Calculated properties

1. SnP(110) surface in I4mm, 13.5 Å film: WC (remark: doubtful: it includes the strain energy of another functional's geometry) specific surface energy 0.58 J m-2
2. ordered Hf₀.₅Zr₀.₅O₂ in P4̄m2, neutral zirconium interstitial (Zrᵢ), 24-atom cell, from the pure elements: DFT-r2SCAN (remark: doubtful: it includes the strain energy of another functional's geometry) energy of formation 4.21 eV
3. zinc-blende AlN(110) surface, 6.2 Å film: PBE+D3(BJ) computed Eg^dir 2.726 eV [lab value: AlN (F-43m): smallest direct gap 5.93 eV (film, spectroscopic ellipsometry)]
4. ordered MgGa₀.₅Al₁.₅O₄ in R3̄m: HSE06@PBE computed band gap 6.25 eV
5. wurtzite CdS(112̄0) surface, 6.2 Å film: DFT-PBE (remark: doubtful: it includes the strain energy of another functional's geometry) specific surface energy 0.35 J m-2
6. NbSiAs(100) surface in P4/nmm, 7.0 Å film: DFT-PBEsol work function φ 4.54 eV
7. FeB-type TiB, neutral boron vacancy (VB), 32-atom cell: DFT-PBE electronic density of states near the Fermi level (within about 0.4 eV) 0.608 states/eV per atom
8. LiAgBa₂F₆ in Fm3̄m: SevenNet-l3i5 (machine-learned potential) cell volume per atom 15.7 A^3/atom
9. ordered In₁.₅Al₀.₅BSb₃ in P2, substitutional germanium on the antimony site (GeSb) (next to 1 B), 1 in 12: DFT-PBEsol (remark: doubtful) electronic density of states near the Fermi level (within about 0.4 eV) 0.180 states/eV per atom
10. NiAs-type SnCu, neutral oxygen interstitial defect (Oᵢ), 32-atom cell: DFT-PBEsol largest host-atom relaxation distance 0.378 Å
11. ordered Sn₀.₅Ge₀.₂₅Si₀.₂₅ in C2/m: DFT-PBE lattice constant a 8.567 Å, unit-cell parameter b 8.687 Å, c 6.181 Å, mass per unit volume 4.883 g/cm³, mean nearest-neighbour distance 2.559 Å, β (conventional cell) 90.07 degrees
12. Ga₆P₂AsSb₃ in Pm, neutral arsenic-on-phosphorus antisite (AsP) (site 1 of 2), 24-atom cell: DFT-PBEsol avg. 1NN radial relaxation around the defect (+ outward, − inward) 0.062 Å, largest host-atom relaxation distance 0.083 Å